We ran SCAN+rVV10 on Ir2Rh3Ag (space group P3m1) (-1.5% uniaxial strain along [0001]) and found that its theoretical electronic band gap is 0.00 eV.

We ran MGGAC on monoclinic Li₂Se₂SbPS₂ (space group Pm) (on the lattice of Li2Se2AsPS2) and found that its theoretical electronic band gap is 0.00 eV.

When CaMnF6 (space group P312) is calculated with revPBE0, the theoretical electronic band gap is 6.11 eV.

We ran r²SCAN on trigonal NaAgBaFeV₂O₈ (space group P3m1) (+2% biaxial strain in the (0001) plane, other dimensions held) (remark: doubtful: a missing or small moment may come from starting with too little spin, or none) and found that its theoretical electronic band gap is 1.37 eV.

We ran PBE0 on tetragonal ordered KCaAs₀.₂₅P₀.₇₅ (space group I4mm) and found that its theoretical electronic band gap is 2.93 eV.

We ran DD-r2SCANH on triclinic C₃F₆ (space group P1̄) (at 4 GPa) and found that its theoretical electronic band gap is 9.40 eV.

We ran HSE06 on tetragonal Ag₈Ni (space group I4/mmm) (-1.5% biaxial strain in the (001) plane) and found that its theoretical electronic band gap is 0.00 eV.

When hexagonal ScHf₃C₂Te₂ (space group P6̄m2) is calculated with LDA, the theoretical electronic band gap is 0.00 eV.

When orthorhombic VAu₂ (space group Cmcm) (+3.6% biaxial strain in the (010) plane) is calculated with r²SCAN, the theoretical electronic band gap is 0.00 eV.

We ran PBEsol on orthorhombic In₂Au₄BiSb (space group Amm2) (-0.8% uniaxial strain along [010]) and found that its theoretical electronic band gap is 0.00 eV.

We ran HSE06 on trigonal Hf₆PdSn (space group P3) (on the lattice of Ti6PdSn) and found that its theoretical electronic band gap is 0.00 eV.

We ran HSE12 on tetragonal Cd₄GeSTe₄ (space group I4mm) and found that its theoretical electronic band gap is 0.00 eV.

When rhombohedral ordered GaSe₀.₅S₀.₅ (space group R3m) is calculated with HSE06@PBE, the theoretical electronic band gap is 2.07 eV.

We ran B1WC on trigonal ordered Hg₀.₃₇₅Mg₀.₆₂₅S₀.₈₇₅Se₀.₁₂₅ (space group P3m1) and found that its theoretical electronic band gap is 1.63 eV.

When Heusler Co₂MnGa (space group Fm3̄m) (+3.6% biaxial strain in the (001) plane, other dimensions held) is calculated with r²SCAN, the theoretical electronic band gap is 0.00 eV. Experiment gives unstrained Co2MnGa (L2_1 full Heusler, Fm-3m) a band gap of 0 eV (metallic, no gap).

When rhombohedral IrCo₄NiGa₂ (space group R3̄m) is calculated with PBEsol+DMFT, the theoretical electronic band gap is 0.00 eV.

When orthorhombic MnCo₂Al₂Ga₂ (space group F222) is calculated with r²SCAN (remark: doubtful), the theoretical electronic band gap is 0.00 eV.

When orthorhombic ordered In₀.₅Ga₀.₂₅Al₀.₂₅N (space group Imm2) (+1% biaxial strain in the (001) plane) is calculated with HSE06, the theoretical electronic band gap is 1.40 eV.

When orthorhombic ordered Hf₀.₂₅Zr₀.₅Ti₀.₂₅O₂ (space group C222) (+3% biaxial strain in the (010) plane, other dimensions held) is calculated with DSH, the theoretical electronic band gap is 5.53 eV.

When monoclinic CsAlSe₂ (space group C2/c) is calculated with HSE06, the theoretical electronic band gap is 3.79 eV.

We ran r²SCAN on trigonal Co₃Ag₆Sn₂Bi (space group P3m1) and found that its theoretical electronic band gap is 0.00 eV.

When hexagonal Ga₅Sb₃S (space group P6₃/mcm) is calculated with PBEsol, the theoretical electronic band gap is 0.00 eV.

We ran PBEsol+SOC on double perovskite cesium sodium scandium chloride and found that its theoretical electronic band gap is 3.94 eV.

When trigonal Ba₃Au₂Zn₂P₄ (space group P3̄m1) (-2% biaxial strain in the (0001) plane) is calculated with optB88-vdW, the theoretical electronic band gap is 0.00 eV.

We ran HISS on orthorhombic Pd₃Ni₄ (space group Imm2) (no spin) and found that its theoretical electronic band gap is 0.00 eV.

We ran HSE06 on triclinic MgMn₂NbO₆ (space group P1) and found that its theoretical electronic band gap is 2.85 eV.

When cubic CuRh₂S₄ (space group Fd3̄m) (on the lattice of CuRh2Se4) is calculated with r²SCAN, the theoretical electronic band gap is 0.00 eV. In experiments on unstrained CuRh2S4 (Fd-3m), the band gap is 0 eV (a metal, no gap).

When monoclinic Li₄CdN₂ (space group C2/m) (-2.4% biaxial strain in the (0001) plane) is calculated with r²SCAN, the theoretical electronic band gap is 0.75 eV.

When rhombohedral Cd₂Zn₅S₇ (space group R3m) is calculated with r²SCAN, the theoretical electronic band gap is 1.95 eV.

When LiVTe2 (space group P63/mmc) (on the lattice of LiNbTe2) is calculated with PBEsol+DMFT, the theoretical electronic band gap is 0.00 eV.

When tetragonal Sr₃In₂Cu₂O₅Se₂ (space group I4/mmm) is calculated with HSE06, the theoretical electronic band gap is 1.37 eV.

When cubic Hf₃AuN (space group Pm3̄m) (+2% biaxial strain in the (110) plane, other dimensions held) is calculated with rev-vdW-DF2, the theoretical electronic band gap is 0.00 eV.